Formula & Symmetry & Case & experimental value & Theory & Remark & Result \\
\hline
YBr3 (yttrium bromide) & - & neutral bromine vacancy defect in a sheet, periodic cell with 32 atoms & - & DFT-r2SCAN & doubtful: the cell's symmetry or starting geometry may have kept it from a lower structure & theoretical largest spacing between adjacent energy levels near the Fermi level 4.226 eV; theoretical highest occupied to lowest unoccupied eigenvalue gap 0.000 eV \\
RbAlS2 & Ama2 & - & - & HISS & - & theoretical largest spacing between adjacent energy levels near the Fermi level 4.730 eV; theoretical highest occupied to lowest unoccupied eigenvalue gap 4.730 eV \\
Fr2MnCl4 & I4/mmm & Br substituting for Cl (next to 1 Mn), 1 in 16 & - & DFT-PBEsol & - & theoretical largest spacing between adjacent energy levels near the Fermi level 2.241 eV; theoretical highest occupied to lowest unoccupied eigenvalue gap 2.241 eV \\
Be2Si2P3As & C2 & tin substitutional on silicon, 1 out of 16 & - & TM & - & theoretical largest spacing between adjacent energy levels near the Fermi level 1.019 eV; theoretical highest occupied to lowest unoccupied eigenvalue gap 1.019 eV \\
kutnohorite CaMnC2O6 & - & bismuth substitutional on calcium, 1 out of 4 & - & DFT-PBEsol & - & theoretical largest spacing between adjacent energy levels near the Fermi level 1.506 eV; theoretical highest occupied to lowest unoccupied eigenvalue gap 0.000 eV \\
InAl3P2As2 & P3m1 & - & - & B3PW91 & - & theoretical largest spacing between adjacent energy levels near the Fermi level 2.701 eV; theoretical highest occupied to lowest unoccupied eigenvalue gap 2.701 eV \\
Ga5AlP3As3 & P3m1 & neutral hydrogen at an interstitial site, periodic cell with 36 atoms & - & DFT-HSE06 & - & theoretical largest spacing between adjacent energy levels near the Fermi level 1.567 eV; theoretical highest occupied to lowest unoccupied eigenvalue gap 0.000 eV \\
M-YTaO4 & - & - & band gap 5.0 eV (transmittance) & DFT-r2SCAN & - & theoretical largest spacing between adjacent energy levels near the Fermi level 4.589 eV; theoretical highest occupied to lowest unoccupied eigenvalue gap 4.589 eV \\
brownmillerite Sr2In2O5 & Ima2 & - & - & DFT-HSE06 & - & theoretical largest spacing between adjacent energy levels near the Fermi level 2.306 eV; theoretical highest occupied to lowest unoccupied eigenvalue gap 2.306 eV \\
Cd3Zn4Te7 (cadmium zinc telluride) & R3m & neutral tellurium vacancy defect (site 6 of 7), periodic cell with 42 atoms & - & DFT-r2SCAN & - & theoretical largest spacing between adjacent energy levels near the Fermi level 1.290 eV; theoretical highest occupied to lowest unoccupied eigenvalue gap 1.290 eV \\
AsS2 & P21 & Mo substituting for S (site 8 of 8), 1 in 16 & - & r2SCAN+rVV10 & - & theoretical largest spacing between adjacent energy levels near the Fermi level 0.564 eV; theoretical highest occupied to lowest unoccupied eigenvalue gap 0.564 eV \\
CsNa2P (cesium sodium phosphide) & Pmmn & neutral phosphorus vacancy defect, periodic cell with 32 atoms & - & DFT-HSE06 & - & theoretical largest spacing between adjacent energy levels near the Fermi level 0.760 eV; theoretical highest occupied to lowest unoccupied eigenvalue gap 0.000 eV \\
sodalite-type Ca4Al6O13 & - & - & - & DD-RSH-CAM & - & theoretical largest spacing between adjacent energy levels near the Fermi level 7.976 eV; theoretical highest occupied to lowest unoccupied eigenvalue gap 7.976 eV \\
BaHSI & P6_3mc & calcium substitutional on barium, 1 out of 8 & - & DFT-HSE06 & - & theoretical largest spacing between adjacent energy levels near the Fermi level 4.668 eV; theoretical highest occupied to lowest unoccupied eigenvalue gap 4.668 eV \\
ordered AlP0.75As0.25 & Amm2 & neutral phosphorus vacancy defect (site 3 of 4), periodic cell with 32 atoms & - & DFT-HSE06 & doubtful: a hybrid seldom loses a moment, so this one has probably kept a false state from its start & theoretical largest spacing between adjacent energy levels near the Fermi level 1.403 eV; theoretical highest occupied to lowest unoccupied eigenvalue gap 0.000 eV; net μ_spin per cell 0.000 Bohr magnetons; largest atomic spin magnetic moment 0.000 Bohr magnetons \\
TaPO5 & P4/nmm & - & - & DD-r2SCANH & - & theoretical largest spacing between adjacent energy levels near the Fermi level 6.721 eV; theoretical highest occupied to lowest unoccupied eigenvalue gap 6.721 eV \\
CaTa2O6 (calcium tantalum oxide) & C2/m & neutral tantalum vacancy defect, periodic cell with 36 atoms & undoped CaTa2O6 (phase not stated): band gap 4.0 eV & DFT-HSE06 & - & theoretical largest spacing between adjacent energy levels near the Fermi level 2.846 eV; theoretical highest occupied to lowest unoccupied eigenvalue gap 0.698 eV; net μ_spin per cell 1 Bohr magnetons; largest atomic spin magnetic moment 0.521 Bohr magnetons \\
Mg2SiTe4 & I-42m & arsenic substitutional on tellurium, 1 out of 20 & - & DFT-HSE06 & - & theoretical largest spacing between adjacent energy levels near the Fermi level 1.397 eV; theoretical highest occupied to lowest unoccupied eigenvalue gap 1.397 eV; net μ_spin per cell 1 Bohr magnetons; largest atomic spin magnetic moment 0.382 Bohr magnetons \\
Ti2Si3C5 & Imm2 & neutral silicon-on-titanium antisite, periodic cell with 50 atoms & - & PBE0 & - & theoretical largest spacing between adjacent energy levels near the Fermi level 2.498 eV; theoretical highest occupied to lowest unoccupied eigenvalue gap 2.498 eV \\
Hf3S3Se2Te & - & nanosheet & - & DFT (LDA) & - & theoretical largest spacing between adjacent energy levels near the Fermi level 0.532 eV; theoretical highest occupied to lowest unoccupied eigenvalue gap 0.532 eV \\
Cd4HgSeTe4 & P1 & Zn substituting for Cd (site 4 of 4), 1 in 12 & - & HISS & - & theoretical largest spacing between adjacent energy levels near the Fermi level 1.414 eV; theoretical highest occupied to lowest unoccupied eigenvalue gap 1.414 eV \\
stannite Cu2ZnSiS4 & I-42m & Sb substituting for S, 1 in 16 & undoped Cu2ZnSiS4 (wurtz-stannite, Pmn21): band gap 2.99 eV (indirect, E perpendicular to c, extrapolated to 0 K) & DFT-HSE06 & doubtful & theoretical largest spacing between adjacent energy levels near the Fermi level 1.107 eV; net μ_spin per cell 0.000 Bohr magnetons; largest atomic spin magnetic moment 0.000 Bohr magnetons \\
ThSe2Cl2 & C2/m & bromine substitutional on chlorine, 1 out of 12 & - & r2SCAN+D4 & - & theoretical largest spacing between adjacent energy levels near the Fermi level 1.443 eV; theoretical highest occupied to lowest unoccupied eigenvalue gap 1.443 eV \\
HfZr3Se6Te2 & Cm & - & - & HLE16 & - & theoretical largest spacing between adjacent energy levels near the Fermi level 0.272 eV; theoretical highest occupied to lowest unoccupied eigenvalue gap 0.272 eV \\
orthorhombic Ba2SiO4 & - & - & - & DFT-HSE06 & - & theoretical largest spacing between adjacent energy levels near the Fermi level 6.422 eV; theoretical highest occupied to lowest unoccupied eigenvalue gap 6.422 eV \\
ordered Ga0.5Al0.5Sb & I-42d & - & - & GAM & - & theoretical largest spacing between adjacent energy levels near the Fermi level 0.764 eV; theoretical highest occupied to lowest unoccupied eigenvalue gap 0.764 eV \\
La2GeI2 & R-3m & Te substituting for I, 12.5% Te & - & rev-vdW-DF2 & doubtful: the moment doesn't fit the electron count, so bands are partly filled on this k-mesh & theoretical largest spacing between adjacent energy levels near the Fermi level 0.259 eV; theoretical highest occupied to lowest unoccupied eigenvalue gap 0.000 eV \\
Na2TiGeO5 & P4/nmm & Sb substituting for Ge, 1 in 4 & - & optB86b-vdW & - & theoretical largest spacing between adjacent energy levels near the Fermi level 2.069 eV; theoretical highest occupied to lowest unoccupied eigenvalue gap 0.252 eV \\
PbSn2S2Se & P21 & - & - & evGW0@PBEsol & - & theoretical largest spacing between adjacent energy levels near the Fermi level 0.453 eV; theoretical highest occupied to lowest unoccupied eigenvalue gap 0.453 eV \\
Ga4AsSb3 & Cm & neutral Ga vacancy (site 4 of 6), 32-atom cell & undoped GaAs0.25Sb0.75 (alloy, F-43m): band gap 0.68 eV (polycrystal, 300 K, optical) & DFT-HSE06 & - & theoretical largest spacing between adjacent energy levels near the Fermi level 0.405 eV; theoretical highest occupied to lowest unoccupied eigenvalue gap 0.000 eV \\
Ga4Al20SiAs11Sb12 & P3m1 & - & - & DFT-HSE06 & - & theoretical largest spacing between adjacent energy levels near the Fermi level 0.929 eV; theoretical highest occupied to lowest unoccupied eigenvalue gap 0.000 eV \\
Cd5ZnS5Te & Cm & neutral hydrogen at an interstitial site, periodic cell with 36 atoms & - & DFT-HSE06 & - & theoretical largest spacing between adjacent energy levels near the Fermi level 1.096 eV; theoretical highest occupied to lowest unoccupied eigenvalue gap 0.000 eV \\